{"formula": "Mg3BN3", "sg": "P63/mmc", "case": "at 12 GPa", "expt.": "Mg3BN3 (P63/mmc) at ambient pressure: a = 3.545, c = 16.035 Å (diffraction); Mg3BN3 (hexagonal, Mg3BN3(I), low-pressure phase, P63/mmc): density = 2.4 g/cm³ (calculated from lattice parameters)", "xc": "HSE06", "unit-cell parameter a [Å]": 3.417, "c [Å]": 15.62, "density [g/cm^3]": 2.644, "average nearest-neighbour interatomic distance [Å]": 1.698, "shortest Mg–X distance (X in the first shell) [Å]": 1.973, "maximum distance from Mg to its first-shell neighbors [Å]": 2.061}
{"formula": "Bi3AsTe6", "sg": "R3m", "xc": "MACE-MPA-0+D3(BJ) (machine-learned potential)", "min. optical phonon freq. at Γ (imag. as negative) [cm⁻¹]": 22.66}
{"formula": "GaAl5N5Sb", "sg": "P3m1", "xc": "r2SCAN", "enthalpy of formation [eV/atom]": -1.1}
{"formula": "AlBiS2", "sg": "P2/c", "xc": "optB86b-vdW", "remark": "doubtful: it includes the strain energy of another functional's geometry", "enthalpy of formation [eV/atom]": -0.9}
{"formula": "La2Cu2GeSn", "sg": "P-6m2", "xc": "HSE06", "enthalpy of formation [eV/atom]": -0.7}
{"formula": "Mn3W3Si2", "sg": "R32", "xc": "PBEsol", "atomic volume [Å3/atom]": 13}
{"formula": "Si5C", "sg": "P-6m2", "case": "-1% uniaxial strain along [1-100]", "xc": "MEAM (force field)", "remark": "without LO-TO splitting", "highest Γ-point phonon frequency [cm⁻¹]": 854}
{"formula": "LiLa2CuO2S2", "sg": "P-4m2", "xc": "DD-PBE0", "theoretical band gap E_g [eV]": 3.5}
{"formula": "Sr2SSe", "sg": "P4/mmm", "case": "-2.25% biaxial strain in the (110) plane", "xc": "r2SCAN", "out-of-plane strain normal to (110) [%]": 0.701}
{"formula": "Ba3Sr2CaSi2Cl4", "sg": "C2", "xc": "PET-OMat-S (machine-learned potential)", "atomic volume [Å3/atom]": 34}
{"formula": "NbVNi2", "sg": "Imma", "xc": "HSE06", "enthalpy of formation [eV/atom]": -0.1}
{"formula": "Lu2ZrN3", "sg": "P-3m1", "case": "on the lattice of Y2ZrN3", "xc": "r2SCAN", "basal-plane resistivity due to electron-phonon scattering at room temperature [μΩ-cm]": 23.98, "phonon-limited electrical resistivity ρ_c at room temperature [μΩ-cm]": 57.16, "electron-phonon coupling constant λ": 0.481, "mean free path l_e of conduction electrons at room temperature [nm]": 6.662}
{"formula": "BaSiTe3", "sg": "P-1", "xc": "r2SCAN", "remark": "doubtful", "hole conductivity effective mass (directional harmonic mean) [m_0]": 0.487}
{"formula": "TaZr2S5Se", "sg": "P3m1", "case": "on the lattice of TaMo2S5Se", "xc": "BEEF-vdW", "N(E) within ~0.2 eV of E_F [states/eV per atom]": 0.570}
{"formula": "Be2Cd3SSe4", "sg": "Imm2", "xc": "r2SCAN", "hole conductivity effective mass (directional harmonic mean) [m_0]": 0.756}
{"formula": "CsSrBiBr6", "sg": "P312", "xc": "PET-OMAD-S (machine-learned potential)", "atomic volume [Å3/atom]": 43}
{"formula": "Au2CdSnS3Te", "sg": "Cm", "xc": "WC", "N(E) within ~0.2 eV of E_F [states/eV per atom]": 0.094}
{"formula": "Ru2GaP", "sg": "P4/mmm", "xc": "PBEsol", "bulk modulus B [GPa]": 251}
{"formula": "KScO2", "sg": "P63/mmc", "xc": "r2SCAN+D3(BJ)-ATM", "atomic volume [Å3/atom]": 13}
{"formula": "GaAl4Sb5", "sg": "I-4", "xc": "PBEsol", "remark": "doubtful", "average electron effective mass [m_0]": 0.16}
{"formula": "BiRhI6", "sg": "C2", "case": "-2.25% uniaxial strain along [100]", "xc": "r2SCANh", "theoretical band gap E_g [eV]": 1.8}
{"formula": "Pt3Au2", "sg": "P-3m1", "xc": "PBEsol", "bulk modulus B [GPa]": 238}
{"formula": "SnGe3O8", "sg": "C2/m", "xc": "r2SCAN", "unit-cell parameter a [Å]": 8.946, "unit cell dimension b [Å]": 5.924, "c [Å]": 4.512, "density [g/cm^3]": 6.453, "average nearest-neighbour interatomic distance [Å]": 1.899, "conventional unit-cell parameter β [°]": 90.82}
{"formula": "TiRh3In2", "sg": "P4/mmm", "xc": "optB86b-vdW", "N(E) within ~0.2 eV of E_F [states/eV per atom]": 0.510}
{"formula": "Cs2SrZn2Se4", "sg": "C2/m", "xc": "PBEsol", "mean clamped-ion dielectric constant": 5.202, "orientationally averaged refractive index in the long-wavelength limit": 2.281}
{"formula": "YAuSTe", "sg": "R-3m", "xc": "HSE12", "elastic stiffness constant C13 [GPa]": 46.73, "elastic stiffness constant C33 [GPa]": 104.2, "elastic stiffness constant C44 [GPa]": 22.69, "Voigt-Reuss-Hill Poisson ratio ν_VRH": 0.374, "speed of sound (longitudinal, polycrystalline) [km s⁻¹]": 3.544, "speed of sound (shear waves, polycrystal) [km s⁻¹]": 1.589}
{"formula": "CaCN2", "sg": "R-3m", "xc": "PBEsol", "min. optical phonon freq. at Γ (imag. as negative) [cm⁻¹]": 249.2, "average lattice thermal conductivity at room temperature [W/mK]": 15.06, "lattice thermal conductivity perpendicular to the c axis at room temperature [W/mK]": 15.18, "c-axis κ_lat at room temperature [W/mK]": 14.82, "mean κ_lat of the monoisotopic crystal at room temperature [W/mK]": 15.26}
{"formula": "LuCu4Au", "sg": "F-43m", "xc": "PBEsol", "N(E) within ~0.2 eV of E_F [states/eV per atom]": 0.549, "VRH shear modulus G [GPa]": 49.41, "VRH-averaged elastic modulus E [GPa]": 133.0, "elastic stiffness constant C11 [GPa]": 208.4, "elastic stiffness constant C12 [GPa]": 111.5, "elastic stiffness constant C44 [GPa]": 50.08}
{"formula": "ScGa2Al2N5", "sg": "R3m", "xc": "PBEsol", "theoretical band gap E_g [eV]": 2.6}
{"formula": "HgAlSI", "sg": "P3m1", "xc": "rVV10", "theoretical band gap E_g [eV]": 0.4}
{"formula": "Ba2Bi2O2Te2S", "sg": "C2/m", "xc": "LDA", "remark": "doubtful: it includes the strain energy of another functional's geometry", "enthalpy of formation [eV/atom]": -1.6}
{"formula": "CdBeSeTe", "sg": "P3m1", "xc": "PET-OMat-S (machine-learned potential)", "atomic volume [Å3/atom]": 26}